First-principles data

formula; space group; functional; result; experimental value
H7 Li3 Ru1; P42/mnm, #136; DFT-r2SCAN; "hole mass (in the ab plane) 12 m_e; hole mass (along c) 26 m_e"; -
Ga2 Mn1 Ta6; P-62m, #189; DFT-r2SCAN; "colour CIELAB (L*) 79; colour CIELAB (a*) 0.00; colour CIELAB (b*) 4; colour CIELAB (C*) 4"; -
Fr1 O6 Sb1 Te1; Imma, #74; DFT-r2SCAN; "electron mass (along a) 0.27 m_e; electron mass (along c) 0.28 m_e; electron mass (along b) 0.28 m_e"; -
Be1 H6 Na4; Cc, #9; DFT-r2SCAN; distance to the next valence band 0.05 eV; -
Al3 Ni1 Ta2; R-3m, #166; DFT-r2SCAN; volume 14.6 Å³/atom; -
YRhAs; Pnma; DFT-r2SCAN; "nearest neighbours (Rh–As) 2.54 Å; nearest neighbours (Y–As) 2.92 Å"; -
Bi2CoTiO6; Pm; r²SCAN+U; distance to the next valence band of its spin 0.38 eV; -
LiHgPO4; P-421m; DFT-r2SCAN; "electrons per atom (filled shells, Hg 5d) 9.8; band centre from the valence band top (filled shells, Hg 5d) -4.87 eV; electrons per atom (filled shells, P 3p) 1.1; band centre from the valence band top (filled shells, P 3p) -5.13 eV; electrons per atom (filled shells, O 2p) 5.1; band centre from the valence band top (filled shells, O 2p) -2.96 eV"; -
Ag6InSb; P4/mmm; DFT-r2SCAN; "colour CIELAB (L*) 84; colour CIELAB (a*) 5; colour CIELAB (b*) -1; colour CIELAB (C*) 5"; -
As2 Ba1 Bi1 Pd4; P4/mmm, #123; DFT-r2SCAN; "field gradient Vzz (Ba) -6.52 ×10²¹ V/m²; field gradient's asymmetry (Ba) 0.00; quadrupole coupling size (Ba) 37.2 MHz; highest NQR line (Ba) 18.6 MHz; field gradient Vzz (Bi) 8.23 ×10²¹ V/m²; field gradient's asymmetry (Bi) 0.00"; -
B3 Cs1 F2 H2 O5; P21/c, #14; r²SCAN+SOC; r2SCAN gap with the coupling 6.84 eV; -
Lu6Ni2Ga; Immm; DFT-r2SCAN; states at the Fermi level 0.70 per eV per atom; -
Ag1 Au1 K2 Te2; P-6m2, #187; r²SCAN+rVV10; computed band gap 0.00 eV; -
La2 O5 Se2 Ta2; I4/mmm, #139; DFT-r2SCAN; "absorption of a small sphere in water (400 to 700 nm) 5.7 μm²/μm³; absorption of a small sphere in water (700 to 1350 nm) 22 μm²/μm³"; -
Rb2PbGeI6; Fm-3m; r²SCAN+rVV10; formation energy -0.95 eV/atom; -
Cs2B12H12; Fm-3; DFT-HSE06; "computed least direct gap 6.47 eV; computed band gap with spin-orbit coupling 6.47 eV"; -
Ir1 Pd1 Te4; P2/m, #10; r²SCAN+rVV10; formation energy -0.35 eV/atom; -
O2 Si1; Ibam, #72; GW (G0W0@r²SCAN); "computed least direct gap 9.80 eV; quasiparticle weight at valence top 0.82; quasiparticle weight at conduction bottom 0.88"; O2 Si1 (P42/mnm): optical gap 8.75 eV (single crystal, 290 K, optical absorption threshold)
In1 S8 Ti4; F-43m, #216; DFT-r2SCAN; bulk modulus 66 GPa; -
Hg1 I4 Zr2; C2/m, #12; r²SCAN+rVV10; "field gradient Vzz (Zr) -2.35 ×10²¹ V/m²; field gradient's asymmetry (Zr) 0.19; quadrupole coupling size (Zr) 10.0 MHz; highest NQR line (Zr) 2.98 MHz"; -
Cd2 O6 Pd1 Pu1; C2/m, #12; r²SCAN shifted to the HSE06 gap; "refractive index at long wavelengths 2.46; electronic permittivity 6.06; refractive index at 589 nm 3.10; birefringence at long wavelengths 0.267; birefringence at 589 nm 1.062; onset of direct absorption at 1 per μm 2.04 eV"; -
Ag1 Al4 Ge2 La1; R-3m, #166; DFT-r2SCAN; resistivity times mean free path along worst axis 99.6 ×10⁻¹⁶ Ω m²; -
As2 Ba1 Ni1; Fmm2, #42; DFT-r2SCAN; "plasma frequency 3.21 eV; rms Fermi velocity 4.36 ×10⁵ m/s; resistivity times mean free path 21.8 ×10⁻¹⁶ Ω m²; lowest plasma frequency 0.86 eV; highest plasma frequency 3.94 eV; resistivity times mean free path along best axis 14.9 ×10⁻¹⁶ Ω m²"; -
As1 Ba1 N1; C2/m, #12; r²SCAN+rVV10; "mean Bader charge (Ba) 1.33 e; mean Bader charge (As) -0.90 e; mean Bader charge (N) -0.43 e"; -
As2 Ni1 Tb2; P63/mmc, #194; DFT-r2SCAN; "mean Bader basin volume (Tb) 16.9 Å³; mean Bader basin volume (Ni) 15.2 Å³; mean Bader basin volume (As) 27.3 Å³"; -
B1 Ba1 F5; Amm2, #38; DFT-r2SCAN; distance to the next valence band 0.00 eV; -
Ba1 Mn1 P2 S8; P-3, #147; DFT-r2SCAN; "shear modulus 28.2 GPa; Young's modulus 66.9 GPa; Poisson ratio 0.19; density 3.27 g/cm³; hydrostatic bulk modulus 34.8 GPa; universal anisotropy index 0.49"; -
CaAlIO6; P-31c; DFT-HSE06; computed band gap 5.06 eV; -
F1 Mn1 P1 Sr1; P4/nmm, #129; DFT-r2SCAN; largest spin moment within a sphere 3.74 μB; -
Zr3Zn5; Cmmm; DFT-r2SCAN; "states at the Fermi level per eV per atom of its element (Zr 4d) 0.78; states at the Fermi level per eV per atom of its element (Zn 3d) 0.011"; -
La3Cu2In7; R-3m; DFT-r2SCAN; "field gradient Vzz (Cu) -0.20 ×10²¹ V/m²; field gradient's asymmetry (Cu) 0.00; quadrupole coupling size (Cu) 1.06 MHz; highest NQR line (Cu) 0.528 MHz"; -
Ca1 Ni2 Y1; Amm2, #38; DFT-r2SCAN; formation energy -0.20 eV/atom; -